gray As (R-3m) | PET-OMAD-S (machine-learned potential) | compression modulus: 53 GPa [experiment: bulk modulus 41.2 GPa (single crystal, single-crystal X-ray diffraction in helium at room temperature)]
Mg2Ge2AsP3 (C2) | MACE-MPA-0 (machine-learned potential) | compression modulus: 68 GPa
Ba2LuFeO6 (Fm-3m) | DFT-PBEsol (remark: not the ground state) | compression modulus: 155 GPa
Ba2SH2 (P-3m1) | SevenNet-0 (machine-learned potential) | compression modulus: 28 GPa
RbGeP (R3m) | PET-OMat-S (machine-learned potential) | compression modulus: 31 GPa
LaPtSn2Si (I4mm) | PET-OMat-S (machine-learned potential) | compression modulus: 85 GPa
AuPbAs (P3m1) | DFT-PBEsol | compression modulus: 69 GPa
ZrMnCoGe (F-43m) | GAM | compression modulus: 180 GPa
Ba2AlBiO6 (Fm-3m) | SevenNet-0 (machine-learned potential) | compression modulus: 123 GPa
Mg2Cd3ZnS6 (C222) | PET-OMAD-S (machine-learned potential) | compression modulus: 61 GPa
TaPdCu4 (F-43m) | DFT-PBEsol | compression modulus: 206 GPa
TiIn3 (I4/mmm) | DFT-PBEsol | compression modulus: 84 GPa